Calculated properties

KGaF4 [I-4m2], In substituting for Ga, 1 in 5 by DFT (r2SCAN) (remark: doubtful) → ΔE_sub 0.9 eV
Ge3O16SiSn4 [Immm] by MACE-MPA-0 (machine-learned potential) → compression modulus 196 GPa
C3NbTa2 [P-3m1] by DFT (LDA) (remark: doubtful: it includes the strain energy of another functional's geometry) → ΔHf -0.7 eV per atom
HfSi2Ti [P21/m] by DFT-PBE → average volume per atom 16 Å3/atom
C5NbTa2Ti2 [C2/m], neutral missing Ti atom (V_Ti), periodic cell with 30 atoms by DFT (r2SCAN) → average DOS within approximately ±0.4 eV of the Fermi level 0.238 states/eV per atom
MgCdZn2O4 [Pm] by DFT-PBE (remark: doubtful) → low-frequency dielectric constant 10
3C-CSi, neutral missing Si atom (V_Si), supercell size: 32 atoms, chemical potential limit: C-rich by DFT-PBE → defect formation enthalpy ΔHf 7.2 eV
1T-HfSe2 [P-3m1], sheet, 5 layers by PBE+D3(BJ) → electron affinity 5.1 eV
AsNb2P [Imm2], (010) slab, 6.8 Å slab by DFT-PBEsol → mean nearest-neighbor separation 2.494 Å, height difference between the highest and lowest nuclei in the film 5.550 Å, minimum atomic pair distance r_min 2.450 Å
CuInSe2 [R3m], (11-20) slab, 6.1 Å slab by DFT-PBE → valence band maximum below the vacuum level 5.0 eV [experiment: CuInSe2 (I-42d): ionisation energy = 5.65 eV (single crystal, (011) face, photoelectron spectroscopy)]
PtS2Se2Sn [P3m1], Bi replacing Se (Bi_Se) (site 1 of 4), 1-in-12 replacement by r2SCAN+D3(BJ) → ΔE_sub 1.1 eV
HgMg2Te5Zn2 [R3m] by DFT-PBE → lowest Γ-point phonon frequency excluding acoustic modes (imaginary reported as negative) 16.78 1/cm
Cd2Hg3Te6Zn [Cm], (010) slab, 20.2 Å slab by DFT (LDA) → computed band gap 0.5 eV
GeO4Sn [Cmmm], (100) slab, 16.3 Å slab by DFT-PBE → electron affinity 7.3 eV
TaW2 [Fmmm], (001) slab, 20.3 Å slab by DFT-PBEsol → mean nearest-neighbor separation 2.719 Å, height difference between the highest and lowest nuclei in the film 17.93 Å, minimum atomic pair distance r_min 2.704 Å
CuSe [P4/nmm], two-dimensional crystal, N = 2 layers by PBE+D3(BJ) → computed band gap 0.0 eV